At the r2SCAN+U, with HSE06's ε∞ level, TiCu2Gd2La2O10 [P2_1/c] shows a low-frequency dielectric constant of 125.7.
At the r²SCAN level, LiNbO3-type ZnTiO3 [R3c] shows a low-frequency dielectric constant of 33.6. When ZnTiO3 (R-3) is measured, the static permittivity is 19 (microwave dielectric resonator).
According to HSEsol, Au4AgI5 [C222_1] has a low-frequency dielectric constant of 6.2.
At the r2SCAN+rVV10 level, Hf3TeS5 [P31m] shows a low-frequency dielectric constant of 26.6.
According to r²SCAN, LiBiS2 [R-3m] has a low-frequency dielectric constant of 184.6.
At the r2SCAN+D4 level, stibioclaudetite (SbAsO3) shows a low-frequency dielectric constant of 9.1.
At the PBE0 level, Ta2Sr2O7 [Fd-3m] shows a low-frequency dielectric constant of 103.0.
At the r2SCAN+rVV10 level, Li2Sr2Ca2Ge2Te4Se3 [R-3m] shows a low-frequency dielectric constant of 48.2.
At the HSEsol level, TaLaO4 [C2/c] shows a low-frequency dielectric constant of 19.1. When TaLaO4 (monoclinic P21/c) is measured, the static permittivity is 21.2 (ceramic, 300 K, infrared reflectivity fit).
According to B3LYP, GeO2 [Pn-3m] has a low-frequency dielectric constant of 26.6. As measured, GeO2 (P42/mnm) has a static permittivity of 14.5 (single crystal, in the basal plane, infrared reflectance).
According to r²SCAN, Al2MgSiP4 [Pc] has a low-frequency dielectric constant of 9.8.
At the r²SCAN level, ZnK4O3 [Cc] shows a low-frequency dielectric constant of 9.5.
According to r²SCAN, HfTiO4 [I41/amd] has a low-frequency dielectric constant of 23.1. In the lab, HfTiO4 (alloy, Pbcn) shows a static permittivity of 33 (293 K, dielectric measurement at 1 kHz).
At the r2SCAN+U+rVV10 level, VNbO5 [P2_1/c] shows a low-frequency dielectric constant of 47.7.
At the r2SCANh level, Re3AlO12 [R3] shows a low-frequency dielectric constant of 4.2.
According to r2SCAN, with HSE06's ε∞, Ta2NiO6 [Pbcn] has a low-frequency dielectric constant of 38.9. Experimentally, Ta2NiO6 (P42/mnm) has a static permittivity of 25 (ceramic, microwave frequency).
At the r²SCAN level, IrNiFe2TaTi3As4 [Pmm2] shows a low-frequency dielectric constant of 30.9.
At the r2SCANh level, ScCuS2 [P3m1] shows a low-frequency dielectric constant of 16.2.
At the r²SCAN level, AlGaScN3 [Cc] shows a low-frequency dielectric constant of 11.2.
At the r2SCANh level, Ba2AgBiTi4O12 [Amm2] shows a low-frequency dielectric constant of 36.6.
At the r²SCAN level, SrB2O4 [Pccn] shows a low-frequency dielectric constant of 6.5.
At the r²SCAN level, Be2CuBS4 [Pmc2_1] shows a low-frequency dielectric constant of 7.9.
According to HSEsol, TiZnCuCsS4 [P2] has a low-frequency dielectric constant of 8.2.
According to HSEsol, MoTa2SnSe3S3 [P6_3] has a low-frequency dielectric constant of 21.0.
At the r²SCAN level, LuB3O6 [Ibam] shows a low-frequency dielectric constant of 8.4.
At the HSEsol level, Cu3TaMg2As4 [P-42m] shows a low-frequency dielectric constant of 12.7.
According to HSEsol, Ca2SiSe4 [Pnma] has a low-frequency dielectric constant of 8.0.
At the r2SCANh level, WMg5C4 [Pmmn] shows a low-frequency dielectric constant of 13.8.
At the r²SCAN level, WO3 [P2/c] shows a low-frequency dielectric constant of 59.0. When WO3 (P21/c) is measured, the static permittivity is 300.
According to r2SCANh, SnCdK2TeSeS2 [P1] has a low-frequency dielectric constant of 9.3.
According to r2SCANh, Ga2BaO4 [Pna2_1] has a low-frequency dielectric constant of 10.6.
According to r2SCAN+U, with HSE06's ε∞, AlMoO4H2 [P2_1] has a low-frequency dielectric constant of 9.8.